Calculated properties

Crystal  Symmetry  Method  Remark  Result  measured
KGaTiO4  I-4, tetragonal  r²SCAN  -  shear modulus of elasticity 12 GPa; Young's modulus (Y) 34 GPa  -
Mg2ZrO4  C2/m  r²SCAN  -  crystal density 3.76 g/cm^3; E_compound − E_competing phases 98 meV per atom; cohesive energy (E_coh) 6.13 eV per atom  -
RuV(BO3)2  R-3, rhombohedral  r²SCAN  -  incompressibility 214 GPa  -
GdZn2RuN16H32Cl8  P2/m, monoclinic  r²SCAN+rVV10  the magnetic order is undecided  largest atom-resolved magnetic moment 6.77 μB; net magnetization 0.16 T; ferromagnetic stabilization energy relative to the lowest competing magnetic order 0.0 meV per magnetic atom  -
CdIn3GeN5  P2_1, monoclinic  r²SCAN  -  shear modulus of elasticity 62 GPa; Young's modulus (Y) 163 GPa  -
Cs2GaAlTe4  C2/c  HSE06  -  calculated band gap 2.41 eV  -
α-quartz SiO2  P3_221, trigonal  r²SCAN+rVV10  -  incompressibility 43 GPa  bulk modulus = 36.6 GPa (quartz, isotropic polycrystalline average)
Hf5Re3Hg3  P4/mmm  r²SCAN  -  formation energy per atom -0.29 eV per atom  -
Sc2WAl3 (01-12) surface  R-3m, rhombohedral  r²SCAN  -  work function 3.88 eV  -
ordered Ni2Sn0.5Ge0.5  P2_1/m, monoclinic  r²SCAN  -  formation energy per atom -0.17 eV per atom  -
Ac2Hf2O7  Fd-3m, cubic  HSE06  -  calculated minimum vertical gap between the valence and conduction bands 5.95 eV  -
BiCuOS  P4/nmm, tetragonal  HSE06  -  calculated band gap 1.51 eV  band gap = 1.1 eV (tetragonal ZrCuSiAs type, powder, 300 K, UV-Vis diffuse reflectance)
Ir2In3  P-3m1  r²SCAN+rVV10  -  incompressibility 156 GPa  -
SrY5ZnS5  P4/nmm, tetragonal  r²SCAN  -  surface energy of the most stable facet and termination 0.47 J/m2; Φ (lowest-energy face, lowest-energy termination) 1.45 eV  -
Zr3TaN4  Cmmm  r²SCAN  -  V/N 11.6 Å³/atom  -
CaY2Be2Si2O10  P2_1/c, monoclinic  r²SCAN  -  incompressibility 145 GPa  -